DFT-HSE06 run on MgTi2O2(PO4)2 in P2_1/c finished: calculated band-gap energy = 5.17 eV; vs experiment: band gap = 3.37 eV (powder, diffuse reflectance)